Simulation summary

TiSi5C6 [P3m1]
functional: r²SCAN
mass per unit volume: 3.343 g/cm³
avg. NN distance r_NN: 1.899 Å
lattice parameter a: 3.109 Å
cell parameter along the c axis: 15.44 Å
mean Ti-site bond distance (CN = 4): 2.002 Å

BaHSCl [P6₃mc, No. 186]
functional: r²SCAN
mass per unit volume: 3.238 g/cm³
avg. NN distance r_NN: 2.242 Å
lattice parameter a: 5.222 Å
cell parameter along the c axis: 8.940 Å
mean Ba-site bond distance (CN = 6): 3.204 Å

Bi4Se4Br3Cl [Cm]
functional: r2SCAN+D3(BJ)
mass per unit volume: 6.311 g/cm³
avg. NN distance r_NN: 2.900 Å
lattice parameter a: 26.48 Å
b: 4.126 Å
cell parameter along the c axis: 7.137 Å
cell angle beta (conventional cell): 105.6 degrees

BaPdHgIn [R3m, No. 160]
functional: r²SCAN
mass per unit volume: 8.007 g/cm³
avg. NN distance r_NN: 2.943 Å
lattice parameter a: 4.779 Å
cell parameter along the c axis: 17.59 Å
mean Hg-site bond distance (CN = 6): 2.900 Å

MgIr₂Al₃ [P4/mmm, No. 123]
functional: r²SCAN
mass per unit volume: 8.772 g/cm³
avg. NN distance r_NN: 2.641 Å
lattice parameter a: 2.906 Å
cell parameter along the c axis: 10.98 Å
mean Ir-site bond distance (CN = 8): 2.591 Å

LaNi₂Al₃ [P6/mmm, No. 191]
functional: r²SCAN
mass per unit volume: 5.545 g/cm³
avg. NN distance r_NN: 2.638 Å
lattice parameter a: 5.378 Å
cell parameter along the c axis: 4.031 Å
mean Ni-site bond distance (CN = 6): 2.544 Å

AlGaTe2 [Cm]
functional: r2SCAN+D3(BJ)
mass per unit volume: 4.712 g/cm³
avg. NN distance r_NN: 2.561 Å
lattice parameter a: 17.80 Å
b: 4.093 Å
cell parameter along the c axis: 10.64 Å
cell angle beta (conventional cell): 106.2 degrees

ordered In₀.₅Ga₀.₅Sb [I4̄2d, No. 122]
functional: r²SCAN
mass per unit volume: 5.578 g/cm³
avg. NN distance r_NN: 2.706 Å
lattice parameter a: 6.354 Å
cell parameter along the c axis: 12.63 Å
avg. distance from Sb to its 4 NNs: 2.748 Å

L12 FePt₃ [Pm3̄m, No. 221]
functional: r²SCAN
remark: not the ground state
mass per unit volume: 18.09 g/cm³
avg. NN distance r_NN: 2.750 Å
lattice parameter a: 3.889 Å
mean Fe-site bond distance (CN = 12): 2.750 Å
experiment: density 18.41 g/cm³ (isoferroplatinum, calculated from X-ray cell), a = 3.87 Å (L1_2)

HfVS₂Te₂ [P3̄m1, No. 164]
functional: rVV10
mass per unit volume: 6.437 g/cm³
avg. NN distance r_NN: 2.674 Å
lattice parameter a: 3.651 Å
cell parameter along the c axis: 12.26 Å
mean V-site bond distance (CN = 6): 2.470 Å

Ca5MgLa4 [P2/m]
functional: PBEsol
mass per unit volume: 3.600 g/cm³
avg. NN distance r_NN: 3.583 Å
lattice parameter a: 6.345 Å
b: 3.724 Å
cell parameter along the c axis: 15.34 Å
cell angle beta (conventional cell): 96.87 degrees

Y₂VPt₃ [R3̄m, No. 166]
functional: r²SCAN
mass per unit volume: 12.06 g/cm³
avg. NN distance r_NN: 2.794 Å
lattice parameter a: 5.528 Å
cell parameter along the c axis: 12.71 Å
mean Pt-site bond distance (CN = 12): 2.941 Å

SiGeTe₂I₂ [P1̄, No. 2]
functional: r2SCAN+D3(BJ)
mass per unit volume: 4.656 g/cm³
avg. NN distance r_NN: 2.464 Å
lattice parameter a: 7.802 Å
b: 7.919 Å
cell parameter along the c axis: 8.077 Å
avg. distance from Si to its 4 NNs: 2.466 Å

Nb₂TiMo₃ [Cmm2, No. 35]
functional: r²SCAN
mass per unit volume: 8.737 g/cm³
avg. NN distance r_NN: 2.726 Å
lattice parameter a: 3.194 Å
b: 4.541 Å
cell parameter along the c axis: 13.67 Å
mean Ti-site bond distance (CN = 14): 2.969 Å

In₅AlAs₂Sb₄ [P3m1, No. 156]
functional: r²SCAN
mass per unit volume: 5.359 g/cm³
avg. NN distance r_NN: 2.710 Å
lattice parameter a: 4.487 Å
cell parameter along the c axis: 22.00 Å
mean In-site bond distance (CN = 4): 2.759 Å

LuMoN₃ [Cmcm, No. 63]
functional: r²SCAN
mass per unit volume: 8.019 g/cm³
avg. NN distance r_NN: 1.938 Å
lattice parameter a: 3.390 Å
b: 12.90 Å
cell parameter along the c axis: 5.926 Å
mean Lu-site bond distance (CN = 7): 2.369 Å

MgZr3O [Pm-3m]
functional: r²SCAN
mass per unit volume: 5.697 g/cm³
avg. NN distance r_NN: 2.440 Å
lattice parameter a: 4.506 Å
mean O-site bond distance (CN = 6): 2.253 Å

1T-MnO₂
functional: r2SCAN+rVV10
mass per unit volume: 4.637 g/cm³
avg. NN distance r_NN: 1.898 Å
lattice parameter a: 2.847 Å
cell parameter along the c axis: 4.436 Å
mean O-site bond distance (CN = 3): 1.898 Å
experiment: MnO2 (phase not stated): density 5.03 g/cm³ (298 K)

Cs2Pb2I4ClBr [Amm2]
functional: r²SCAN
mass per unit volume: 4.781 g/cm³
avg. NN distance r_NN: 3.210 Å
lattice parameter a: 6.395 Å
b: 11.31 Å
cell parameter along the c axis: 12.52 Å
avg. distance from Cl to its 2 NNs: 2.854 Å

NaTiFeBiO₆ [R3, No. 146]
functional: r²SCAN
mass per unit volume: 6.286 g/cm³
avg. NN distance r_NN: 1.969 Å
lattice parameter a: 5.414 Å
cell parameter along the c axis: 13.48 Å
avg. distance from Ti to its 6 NNs: 1.977 Å

Ti2ReB2 [P4/mbm]
functional: r²SCAN
mass per unit volume: 9.065 g/cm³
avg. NN distance r_NN: 2.157 Å
lattice parameter a: 5.927 Å
cell parameter along the c axis: 3.166 Å
mean Re-site bond distance (CN = 12): 2.596 Å
experiment: a = 5.898, c = 3.189 Å (diffraction)

ZnAl₂O₄ spinel [Fd3̄m, No. 227], -1.5% uniaxial strain parallel to [110]
functional: HSE06
mass per unit volume: 4.649 g/cm³
avg. NN distance r_NN: 1.908 Å
shortest Al nearest-neighbour distance: 1.900 Å
d_max from Al to its first coordination shell: 1.919 Å
strain averaged over the two transverse directions: 0.399 %
experiment: unstrained ZnAl2O4 (Fd-3m): density 4.58 g/cm³ (293 K)

LaCoSi [P4/nmm]
functional: r²SCAN
mass per unit volume: 6.189 g/cm³
avg. distance from La to its 8 NNs: 3.049 Å

KNa₂AuSe₂ [Pnnm, No. 58]
functional: PBEsol
mass per unit volume: 4.628 g/cm³
avg. NN distance r_NN: 2.748 Å
lattice parameter a: 7.740 Å
b: 7.758 Å
cell parameter along the c axis: 5.259 Å
mean Se-site bond distance (CN = 4): 2.807 Å